{"compound": "chalcopyrite ZnGeAs₂", "method": "PBE", "volume [Å³/atom]": 24, "experiment": "volume = 22.40 Å³/atom (diffraction)"}
{"compound": "LiInTe₂", "space_group": "P4/mmm", "system": "neutral Te vacancy (next to 4 In and 2 Li), 32 atoms per supercell, pure elements as reference", "method": "PBE", "remark": "doubtful: it includes the strain energy of another functional's geometry", "formation energy [eV]": 0.7}
{"compound": "KInTe2", "space_group": "I4/mcm", "method": "PBE", "volume [Å³/atom]": 36, "experiment": "volume = 33.53 Å³/atom (diffraction)"}
{"compound": "GaAl₅As₆", "space_group": "P3m1", "system": "Si-on-Al substitution (site 4 of 5), 20% Si doping", "method": "PBEsol+D3(BJ)", "calculated gap between filled and empty levels [eV]": 0.000}
{"compound": "InGa2AlO6", "space_group": "Cm", "method": "PBEsol", "lattice constant a [Å]": 12.32, "lattice constant b [Å]": 3.073, "lattice constant c [Å]": 5.985}
{"compound": "Mg₂GeSnN₄", "space_group": "Pc", "method": "PBE", "hole mass (harmonic mean over directions) [m_e]": 0.487}
{"compound": "ZnBi₂Te₄", "space_group": "R3̄m", "system": "atomically thin sheet, 2-layer", "method": "PW91", "ionization energy [eV]": 4.8}
{"compound": "FeCo5", "space_group": "P-6m2", "system": "(11-20) surface, 6.1 Å film", "method": "PBEsol", "surface energy [J/m2]": 2.8}